DFT results

Ca2Rh3As in R-3m, rhombohedral, -0.5% equibiaxial strain in (0001) | hybrid DFT (HSE06) | computed bandgap energy: 0.00 eV
Sr2CaWO6 in I4/m, tetragonal | WC | computed bandgap energy: 3.02 eV; vs expt.: Sr2CaWO6 (P21/c): optical gap = 3.6 eV (at room temperature, from the onset of optical absorption)
MgS in F-43m | DFT (r2SCAN) | computed bandgap energy: 4.16 eV
H4NF in P-43m, cubic | hybrid DFT (HSE06) | computed bandgap energy: 8.82 eV
In2CdF4 in I4/mmm, tetragonal | optB88-vdW | computed bandgap energy: 1.43 eV
OsSi4As4 in P1, triclinic, fixed OsSi4P4 cell | DFT (r2SCAN) | computed bandgap energy: 1.58 eV
FeO2 in P42/mnm | hybrid DFT (HSE06) (remark: not the ground state; doubtful) | computed bandgap energy: 0.00 eV
CaCdSi2N4 in I-4, tetragonal, fixed CaZnSi2N4 cell | hybrid DFT (HSE06) | computed bandgap energy: 3.93 eV
SiSSe in C2/m, monoclinic, under 2 GPa pressure | r²SCAN+D4 | computed bandgap energy: 2.34 eV
Sc2Co3Ga in R-3m, rhombohedral | optB88-vdW | computed bandgap energy: 0.00 eV
Y2BiO2 in I4/mmm, tetragonal, -1.2% equibiaxial strain in (100) | DFT (PBEsol) | computed bandgap energy: 0.00 eV; vs expt.: unstrained Y2BiO2 (I4/mmm): band gap = 0 eV (a metal, no gap)
NdInOSe2 in P4/nmm, tetragonal, under 4.5 GPa pressure | hybrid DFT (HSE06) (remark: doubtful) | computed bandgap energy: 1.51 eV
cubic diamond (carbon), -0.5% [110] uniaxial strain | AM05 | computed bandgap energy: 3.99 eV; vs expt.: unstrained C (diamond, Fd-3m): band gap = 5.45 eV
ZrCoGe in P4/nmm | r²SCAN+rVV10 | computed bandgap energy: 0.00 eV
AlB2-type yttrium disilicide, +3.6% shear, axes [0001] and [1-100] | vdW-DF-cx | computed bandgap energy: 0.00 eV; vs expt.: unstrained YSi2 (phase not stated): band gap = 0 eV (metallic, no gap)
Co2PdSn4 in R-3m, rhombohedral, +2.25% equibiaxial strain in (0001) | hybrid DFT (HSE06) | computed bandgap energy: 0.00 eV
zinc silicon nitride in I-42d, tetragonal | CAM-B3LYP | computed bandgap energy: 7.86 eV
MgAg2TiS4 in I-4 | OFR2 | computed bandgap energy: 1.41 eV
HfCuGe in P4/nmm, tetragonal | OFR2 | computed bandgap energy: 0.00 eV
Au3Cu in Pm-3m, -2% biaxial strain in the (110) plane | hybrid DFT (HSE06) | computed bandgap energy: 0.00 eV; vs expt.: unstrained Au3Cu (ordered L1_2, Pm-3m): band gap = 0 eV (metallic, no gap)
B20 ruthenium monosilicide, -3% [001] uniaxial strain | rVV10 (remark: doubtful: the gap is so narrow that the bands may be crossed or inverted) | computed bandgap energy: 0.06 eV; vs expt.: unstrained RuSi (P213): band gap = 0.26 eV (electrical transport)
ordered Ge0.5Si0.5C in P-4m2, tetragonal, under 5 GPa pressure | DFT (r2SCAN) | computed bandgap energy: 1.79 eV
Pb3Sn2Se4Te in R3m, +2.25% shear strain between [0001] and [1-100] | HISS | computed bandgap energy: 0.60 eV
Li2Zn3 in P-3m1, trigonal | hybrid DFT (HSE06) | computed bandgap energy: 0.00 eV
Rb2Ba2AsSb in P4mm | DFT (PBEsol) | computed bandgap energy: 0.70 eV
Lu3ScSe3O4 in Amm2, on the lattice of Lu3ScS3O4 | hybrid DFT (HSE06) (remark: doubtful: the k-mesh, or the interpolation on it, may be too coarse) | computed bandgap energy: 1.36 eV
Mg3ZnO4 in P3m1, -0.75% biaxial strain in the (0001) plane | DFT (r2SCAN) | computed bandgap energy: 2.69 eV
ZrOsGe in P-62m, hexagonal | r²SCAN+SOC | computed bandgap energy: 0.00 eV
YInSe2 in Amm2, orthorhombic | LDA+U (remark: doubtful: the gap is so narrow that the bands may be crossed or inverted) | computed bandgap energy: 0.03 eV
Ga4TeSeS2 in Cm, monoclinic | HSEsol | computed bandgap energy: 1.66 eV
Ti5MoCo4 in P4/mmm, tetragonal, -1.5% equibiaxial strain in (110) | hybrid DFT (HSE06) | computed bandgap energy: 0.00 eV
CuIn2PSe2 in I-4m2, at 2 GPa | evGW0@r²SCAN | computed bandgap energy: 0.28 eV